Computed values

According to PET-MAD-S 1.6 (machine-learned potential), orthorhombic K2PdS2 (No. 36) has a lowest optical phonon at the zone centre (negative if imaginary) of 25.09 cm⁻¹.

At the r2SCAN+SOC level, the neutral V_Sn defect in trigonal YPdSn (No. 157) (27-atom cell) shows a density of states within about 0.4 eV of the Fermi level of 0.459 states/eV per atom.

According to r2SCAN, the Pt_Ni defect in rhombohedral Ni2AgSn4 (No. 166) (1 in 8) has a density of states within about 0.4 eV of the Fermi level of 0.348 states/eV per atom.

According to r2SCAN+rVV10, the neutral V_Ga defect (site 5 of 5) in monoclinic In2Ga5As5Sb2 (No. 8) (42-atom cell, from the pure elements) (remark: doubtful: it includes the strain energy of another functional's geometry) has a formation energy of 2.15 eV.

At the r2SCAN level, Al2BNAsP (Cm) shows an energy of mixing from Al2BNP2 and Al2BNAs2 in the Cm structure of -4.913 meV/atom.

According to r2SCAN, a (100)-oriented surface of orthorhombic V5Si (No. 65) (4.1 Å film) has a density of states within about 0.2 eV of the Fermi level of 1.228 states/eV per atom.

According to optB86b-vdW, a (110) slab of TiRu2Ge (about 8 Å thick, with Pb for the outermost Ge) has a density of states within about 0.2 eV of the Fermi level of 0.652 states/eV per atom.

According to r2SCAN, a (010)-oriented surface of orthorhombic ordered Hg0.6Zn0.4Se0.2Te0.8 (No. 44) (8.9 Å film) has a surface energy of 0.21 J/m2.

At the PBEsol level, Si substituting for As in AsP3 (R3) (1 in 18) shows a substitution energy of 0.44 eV.

At the PBEsol level, orthorhombic La2GdAl3F18 (No. 71) shows a highest zone-centre vibration of the computed cell of 649.6 cm⁻¹, a largest spin moment on one atom of 6.862 μB and an energy of mixing from LaAlF6 and GdAlF6 in the Fm-3m structure of 2.481 meV/atom.

At the HISS level, a (001)-oriented surface of orthorhombic silver(I) selenate (Ag2SeO4) (No. 70) (9.4 Å film) shows a calculated band gap of 3.54 eV.

At the mBEEF level, a (010)-oriented surface of monoclinic Hg3Se2Te (No. 9) (13.3 Å film) shows a calculated band gap of 0.42 eV.

According to HSE06, a (10-10)-oriented surface of hexagonal Sc3ZnAl3Si2 (No. 189) (11.6 Å film) has a calculated band gap of 0.00 eV.

At the PET-OMat-S (machine-learned potential) level, the neutral Hf_Sn defect in hexagonal Hf4AuSnN2 (No. 187) (32-atom cell, from the pure elements) shows a formation energy of 0.52 eV.

At the PBEsol level, the (110) surface of Pd2In (C2/m) (11.1 Å film) shows a surface energy of 1.59 J/m2.

At the HISS+SOC level, the (11-20) surface of InGaP2 (R-3m) (4.0 Å film) shows a calculated smallest direct gap of 1.554 eV. In the lab, bulk InGaP2 (alloy, F-43m) shows a band gap of 1.9 eV (295 K).